Calculated properties

zirconium selenide ZrSe$_2$ (I$\bar{4}$2d) by GGA-PBE => lowest optical phonon at the zone centre (negative if imaginary) 42.08 cm⁻¹
CuAu-ordered Ga2SbAs (P-4m2), +0.5% biaxial strain in the (001) plane by GGA-PBE (remark: without LO-TO splitting) => top optical phonon 217 cm-1
Pt$_2$TeSe$_3$ (P2/m), +2% biaxial strain in the (001) plane, other dimensions held by r2SCAN+D3(BJ) => calculated band gap 0.00 eV
hafnium molybdenum nitride Hf$_2$Mo$_3$N$_5$ (R$\bar{3}$m) by GGA-PBE (remark: doubtful) => density of states within about 0.2 eV of the Fermi level 0.560 states/eV per atom
titanium vanadium silicide TiV$_4$Si$_3$ (I4/mcm) by GGA-PBE => lattice constant a 9.537 Å, lattice constant c 4.729 Å
lead carbide PbC$_3$ (P$\bar{4}$m2), on the lattice of SnC3 by PET-OMat-S (machine-learned potential) => shear modulus (Hill average) 57.06 GPa, Young's modulus (Hill average) 158.2 GPa, elastic constant C11 300.0 GPa, elastic constant C12 164.0 GPa, elastic constant C13 215.1 GPa, elastic constant C33 332.4 GPa
SnGeSi$_2$O$_8$ (Imm2), at 10 GPa by GGA-PBEsol => hole mass (harmonic mean over directions) 1.270 m_e
strontium hafnium oxide SrHfO$_3$ (Imma), +1% uniaxial strain along [100], other dimensions held by AM05 => energy relative to the unstrained cell 1.235 meV/atom, uniaxial stress, positive in tension 2.872 GPa
Re$_4$Y$_2$SiGeC$_2$ (Amm2), +2.4% biaxial strain in the (001) plane, other dimensions held by GGA-PBE => mean distance to the nearest neighbour 2.241 Å, shortest distance from Y to its first shell of neighbours 2.800 Å, longest distance from Y to its first shell of neighbours 3.457 Å
Nb$_3$Mo$_3$PtAl intermetallic (Pmm2), -0.75% biaxial strain in the (100) plane by GGA-PBEsol => longest distance from Nb to its first shell of neighbours 3.090 Å, strain normal to the (100) plane 0.452 %
AlBP$_2$ (C2/m), +2% uniaxial strain along [010], other dimensions held by DFT-LDA => density of states within about 0.4 eV of the Fermi level 0.085 states/eV per atom
Sn$_2$GeSiO$_8$ (Cmm2) by GGA-PBEsol => bulk modulus 218 GPa
cubic perovskite HfPbO$_3$ by r2SCAN meta-GGA => volume 14.1 Å³/atom; vs experiment: HfPbO3 (Pbam): volume 14.10 Å³/atom (100 K, diffraction)
10H-SiC (P3m1), +1.2% biaxial strain in the (0001) plane by GGA-PBEsol => volume 10.6 Å³/atom; vs experiment: unstrained SiC (P3m1): volume 10.34 Å³/atom (diffraction)
MgZn3O4 (Pm) by RPBE (remark: doubtful: it includes the strain energy of another functional's geometry) => energy relative to the Pmn21 order -1.978 meV/atom
Ni$_2$Pt$_2$GeSi$_3$ (Pm) by PET-OMat-S (machine-learned potential) => bulk modulus 157 GPa
magnesium tin arsenide MgSn$_5$As$_4$ (P$\bar{4}$2m) by GGA-PBE => density 4.988 g/cm³, mean distance to the nearest neighbour 2.874 Å, lattice constant a 6.634 Å, lattice constant c 6.940 Å, mean distance from the Sn site to its 4 nearest neighbours 2.941 Å
Al2PAs (R3m) by SevenNet-0+D3(BJ) (machine-learned potential) => energy of formation -0.51 eV/atom
cadmium iodide CdI$_2$, 2D form, +2% biaxial strain in its plane by DFT-LDA => calculated band gap 2.45 eV
potassium sodium chloride KNa$_2$Cl$_3$ (Immm) by PET-OMAD-S (machine-learned potential) => volume 25.0 Å³/atom
TiCo (Pm-3m) by PET-OMat-S (machine-learned potential) => volume 13.3 Å³/atom
hafnium titanium molybdenum nitride Hf$_3$Ti$_2$MoN$_6$ (Pm), -2.4% biaxial strain in the (010) plane by r2SCAN meta-GGA => density of states within about 0.4 eV of the Fermi level 0.381 states/eV per atom, mean in-plane stress, positive in tension -14.18 GPa
Ni$_2$AgSn intermetallic (F$\bar{4}$3m) by WC => lowest optical phonon at the zone centre (negative if imaginary) 146.4 cm⁻¹
TiCu intermetallic (P$\bar{6}$m2) by WC => density of states within about 0.2 eV of the Fermi level 1.193 states/eV per atom, mean Fermi velocity 2.726 10⁵ m/s